Task: estimate the r2SCAN result for Ca3AlN3 (space group P63/m).
Answer: ΔH_f -1.14 eV per atom

Experiment gives YAsO4 (chernovite, I41/amd) a density of 4.866 g/cm³ (single crystal, calculated from X-ray cell).
Task: estimate the r2SCAN result for scheelite-type YAsO4.
Answer: density 5.41 g cm⁻³ and cohesive energy 5.67 eV per atom

In experiments on Ti2O3 (R-3c), the density is 4.6 g/cm³ (hexagonal, theoretical density).
Task: estimate the HSE06 result for corundum-type Ti2O3.
Answer: density 4.63 g cm⁻³

Q: What does PBE-D3(BJ) give for the GaPO4 cancrinite framework at a temperature of 333 K and a pressure of 8 bar?
A: The relative energy (quartz form = 0) is 10.3 kJ/mol per T.

Task: estimate the r2SCAN result for cubic NbIrSn (space group F-43m, no. 216).
Answer: V/N 19.9 A^3/atom

Task: estimate the VASP (PBEsol, Makov-Payne) result for the S point defect in the Al36Ga12N48 host.
Answer: ε(+/−) depth -0.585 eV and optical ionization energy 0.165 eV

As measured, GdPd (Cmcm) has a formation enthalpy of -165 kJ/mol (by direct synthesis calorimetry).
Task: estimate the r2SCAN result for orthorhombic GdPd (space group Cmcm, no. 63).
Answer: ΔH_f -0.85 eV per atom

Q: What does r2SCAN give for the pyrite-type CuS2 (100) surface?
A: The electron work function is 5.31 eV.

Q: What does our DFT code (PBEsol) give for Si: the Si(001) surface with 2 N and 2 H added, structure f78387?
A: The energy change from the start is -1.76 eV.

Q: What does r²SCAN+rVV10 give for cubic Cs3TaS4 (space group I-43m, no. 217)?
A: The ΔH_f is -1.48 eV per atom.

Task: estimate the optB86b-vdW result for rhombohedral Y3PtTeI2 (space group R3m, no. 160).
Answer: V/N 30.4 A^3/atom

Task: estimate the PBE result for the tetragonal La2As (001) surface (space group I4/mmm, no. 139).
Answer: electron work function 2.35 eV

Task: estimate the r²SCAN+rVV10 result for tetragonal PaAsSe (space group P4/nmm, no. 129).
Answer: cohesive energy 5.53 eV per atom

Q: What does PBE give for the Si(O)(O)–Si dimer terminated by HO (left) and F (right) at a strain of +0.5%?
A: The ΔE(strain + steric) is 0.63 eV per dimer and the ionization potential is 5.30 eV.

Task: estimate the Quantum ESPRESSO (PBE, equivalent core) result for F–Si–Si(O)–H dimers at −0.5% strain.
Answer: Si(2p) core-electron binding energy shift at the right atom 0.58 eV

Task: estimate the HSE06 result for monoclinic K4NO4(NO3) (space group Cm, no. 8).
Answer: calculated E_gap 2.60 eV

Q: What does PBE give for tetragonal CsAu4Sn3 (space group P4/mmm, no. 123)?
A: The ΔH_f is -0.17 eV per atom.

Task: estimate the r2SCAN result for the hexagonal ThRu3B2 (20-21) surface (space group P6/mmm, no. 191).
Answer: surface formation energy 2.14 J/m2

Q: What does r²SCAN+rVV10 give for the hexagonal SrCuSi (10-13) surface (space group P63/mmc, no. 194)?
A: The surface formation energy is 1.15 J/m2.

Task: estimate the HSE06+D3 result for rhombohedral ScGaS3 (space group R-3m, no. 166).
Answer: V/N 20.9 A^3/atom

Task: estimate the r2SCAN result for orthorhombic La2AsO2 (space group Cmce, no. 64).
Answer: calculated E_gap 1.12 eV

Task: estimate the r2SCAN result for tetragonal SrZnCl4 (space group I41/a, no. 88).
Answer: net magnetization 0.00 μB/atom

Q: What does our DFT code (LDA) give for TaC/AlN (12 ML)/GaN at a strain of −2% with In in channel plane 2 (remark: planes in order from the GaN)?
A: The sheet density is 21.4 10¹²/cm², the average potential barrier height is 2.25 eV, the minimum nitride-plane buckling is 0.58 Å, the depth of the electron gas is 3.47 Å and the intersubband energy separation ΔE is 1.06 eV.

Q: What does HSE06 give for rhombohedral Hg2GaTaO6 (space group R-3, no. 148)?
A: The calculated E_gap is 2.63 eV.

Q: What does r²SCAN+rVV10 give for Nb4WTe2S2 (space group C2/m)?
A: The ΔH_f is -0.62 eV per atom.

Q: What does vdW-DF3-opt2 give for monoclinic HgW2Te4 (space group Pm, no. 6)?
A: The V/N is 28.1 A^3/atom.

As measured, Na2MoO4 (Fd-3m) has an optical gap of 4.57 eV (absorption edge from [F(R)hv]^2 plot, UV-Vis diffuse reflectance).
Task: estimate the r2SCAN result for γ-Na2MoO4.
Answer: calculated lowest direct bandgap 4.59 eV

Task: estimate the DFT code (PBE) with saddles result for copper–zirconium alloy (Zr content: 0.11%, grain size: 120 nm, boundary type: Σ5(310)).
Answer: E_a of the host metal in the covered GB 1.35 eV, solute concentration in the grain interior 0.014 at% and log10 TTF (hours) 6.38

Q: What does r²SCAN+rVV10 give for CeAuSb (space group P63/mmc)?
A: The maximum local magnetic moment is 1.24 Bohr magnetons, the magnetisation μ_0M is 0.24 T, the abs(P(E_F)) is 22 % and the min(E_non-FM) − E_FM is 16 meV per magnetic atom.

Q: What does r2SCAN give for the tetragonal CaPdH2 (110) surface (space group P4/mmm, no. 123)?
A: The surface formation energy is 0.75 J/m2.

Measurements on InBO3 (R-3c) find a band gap of 5.3 eV (calcite type, powder).
Task: estimate the HSE06 result for calcite-type InBO3 (space group R-3c).
Answer: calculated E_gap 4.79 eV

Q: What does HSE06 trap levels in a Markov noise model with charge-sheet steps give for lone Sn in HfO2, 2 nm on 1.6 nm of SiO2 with a dipole of +0.3 V?
A: The log₁₀ of the random telegraph signal (RTS) noise in µV is 1.90.